crystal & symmetry & functional & Debye temperature [K] & observed \\
\hline
rock-salt LiCl & Fm-3m & HSE06 & 418 & Debye temperature 429 K (from elastic constants, ultrasonic elastic constants at low temperature) \\
Ca₃Al₂Si₃O₁₂ & Ia-3d & HSE06 & 824 & Debye temperature 819 K (298 K, from elastic constants) \\
barium manganese arsenide & I4/mmm & HSE06 & 256 & Debye temperature 246 K (tetragonal ThCr2Si2-type, calorimetric, low-temperature heat capacity) \\
type-I clathrate K₄Si₂₃ & - & HSEsol & 596 & Debye temperature 577 K (type-I clathrate) \\
cubic zirconium carbide & - & HSE06+D3 & 754 & Debye temperature 700 K (from elastic constants, per gram-atom basis, average or preferred value) \\